Calculated properties

| Formula | Symmetry | Method | Volume [Å³/atom] | expt. |
|---|---|---|---|---|
| dicalcium phosphate (CaHPO$_4$) | #9 | DFT-r2SCAN | 11 | CaHPO4 (P1): volume = 11.05 Å³/atom (diffraction) |
| NiOsIr2 | I-4m2 | DFT-r2SCAN | 13 | - |
| LaAg2Si2 | I4/mmm | DFT-PBE | 20 | volume = 19.63 Å³/atom (diffraction) |
| ErSi$_2$Zn$_2$ | #139 | DFT-r2SCAN | 17 | - |
| Lu$_5$Pt$_2$Sb | #140 | DFT-r2SCAN | 24 | - |
| AcSi$_2$Tc$_4$ | #65 | DFT-PBE | 18 | - |
| BLiO$_{24}$Si$_{11}$ | #1 | DFT-r2SCAN | 21 | - |
| ThIr3Ge2 | P6/mmm | r2SCAN+rVV10 | 17 | - |
| Ge$_2$NiSe$_2$Te$_2$ | #166 | DFT-r2SCAN | 24 | - |
| Al$_6$Gd$_2$Ge$_4$Pt | #166 | DFT-r2SCAN | 20 | - |
| NiSiW | #63 | DFT-r2SCAN | 12 | - |
| AgSe$_2$Tm | #19 | DFT-r2SCAN | 24 | - |